DFT results

With PET-OMAD-S (machine-learned potential), we obtain for orthorhombic ZrSrO<sub>3</sub> [Pnma, no. 62] a V/N of 13.6 Å³/atom. Experiment gives it a volume of 13.79 Å³/atom (diffraction).

With rVV10, we obtain for C<sub>4</sub>N<sub>5</sub>S<sub>3</sub> [P-1, no. 2] (at a pressure of 3 GPa) a calculated band gap E<sub>g</sub> of 0.00 eV.

With PBEsol, we obtain for Ta<sub>2</sub>Sr<sub>3</sub>O<sub>8</sub> [R-3m, no. 166] (+2% uniaxial deformation along [1-100]) (remark: doubtful: the cells may differ in a second way, such as a distortion that only some of them made, so their differences needn't come from the stated change) an effective mass of electrons of 0.43 m0.

Calculations on SnClI [Pnma, no. 62] (+0.5% uniaxial deformation along [010]) with HSE06@PBE yield a calculated minimum direct band gap of 3.119 eV.

With MACE-MPA-0 (machine-learned potential), we obtain for Ni<sub>4</sub>Cu<sub>3</sub>W [I4/mmm, no. 139] an elastic stiffness constant C<sub>44</sub> of 110.7 GPa, a Voigt-Reuss-Hill Poisson ratio ν<sub>VRH</sub> of 0.306, a longitudinal acoustic velocity (polycrystalline average) of 5.101 km s⁻¹, a polycrystalline transverse sound velocity of 2.696 km s⁻¹ and a Debye temperature from elastic wave velocities of 392.4 K.

With PET-OMAD-S (machine-learned potential), we obtain for PdTi<sub>2</sub>ZrSi<sub>4</sub> [Pm, no. 6] ((010) plane strained biaxially by +1.6%) a V/N of 15.5 Å³/atom.

With r²SCAN, we obtain for Cs2RbCoO6 [Fm-3m] an E<sub>f</sub> of -0.89 eV per atom.

Calculations on Mo<sub>3</sub>ZrS<sub>2</sub>Te<sub>6</sub> [P3m1, no. 156] with SevenNet-l3i5 (machine-learned potential) (remark: doubtful: it includes the strain energy of another functional's geometry) yield an E<sub>f</sub> of -0.45 eV per atom.

With PBEsol, we obtain for IrLi<sub>2</sub>AgH<sub>6</sub> [P-3m1, no. 164] (under biaxial strain of +1% in the (0001) plane, other dimensions fixed) a strain-induced change in total energy of 0.387 meV atom⁻¹ and a mean biaxial stress (tension positive) of 0.737 GPa.

Calculations on Co2NiSn [P4/mmm] with PBEsol+SOC yield a net spin moment of 0.53 Bohr magnetons per atom.

With vdW-DF3-opt1, we obtain for CuAl2-type In<sub>2</sub>Ag (+0.5% uniaxial deformation along [110]) a density of electronic states g(E) within roughly 0.2 eV on either side of the Fermi level of 0.405 states/eV per atom.

With SCAN, we obtain for Mg4Ta2O9 [P-3c1] (P-3c1 order with 17% unlike pairs) (remark: doubtful: it includes the strain energy of another functional's geometry) an E<sub>f</sub> of -2.95 eV per atom.

With BEEF-vdW, we obtain for Ni<sub>2</sub>Co<sub>3</sub> [P4/mmm, no. 123] an E<sub>f</sub> of 0.00 eV per atom.

Calculations on RuTiZrPb<sub>3</sub>O<sub>9</sub> [Amm2, no. 38] ((100) plane strained biaxially by +1.2%) with r2SCAN+rVV10 yield a V/N of 13.2 Å³/atom.

Calculations on PdPbCl6 [R-3m] with r2SCAN+rVV10 yield an effective mass of electrons of 0.30 m0.

With SOGGA, we obtain for Cu<sub>2</sub>CaGeSe<sub>4</sub> [I-4, no. 82] an effective mass of electrons of 0.10 m0.

With r²SCAN, we obtain for SnAg<sub>2</sub>STe<sub>2</sub> [P3m1, no. 156] a V/N of 24.3 Å³/atom.

Calculations on Cd4Sn4S2Te5Se [P2/m] with PBEsol yield an E<sub>f</sub> of -0.32 eV per atom.

With PBEsol, we obtain for MoVNb<sub>3</sub>C<sub>5</sub> [Cm, no. 8] a V/N of 10.4 Å³/atom.

With r2SCAN+rVV10, we obtain for NbOCl2 [C2/m] a calculated band gap E<sub>g</sub> of 0.91 eV.

With r²SCAN, we obtain for CuAgPdSe<sub>4</sub> [Imma, no. 74] a calculated band gap E<sub>g</sub> of 0.00 eV.

With rigid-ion Morse (force field), we obtain for tetragonal perovskite SnSrO<sub>3</sub> ((001) plane strained biaxially by +3%) a V/N of 13.9 Å³/atom. In experiments on unstrained SnSrO3 (Pnma), the volume is 13.13 Å³/atom (diffraction).

Calculations on MgGeO<sub>3</sub> [Pbca, no. 61] ((001) plane strained biaxially by -1.5%) with HSE06 yield a calculated minimum direct band gap of 5.114 eV, a harmonic average of the effective mass of holes over crystal directions of 6.445 m0, a strain-induced change in total energy of 3.592 meV atom⁻¹ and a mean biaxial stress (tension positive) of -3.444 GPa. When unstrained MgGeO3 (Pbca) is measured, the optical gap is 5.68 eV (polycrystal, 295 K, diffuse reflectance).

Calculations on Pd<sub>2</sub>CaSrO<sub>6</sub> [Amm2, no. 38] with DD-PBE0 yield a calculated band gap E<sub>g</sub> of 1.58 eV.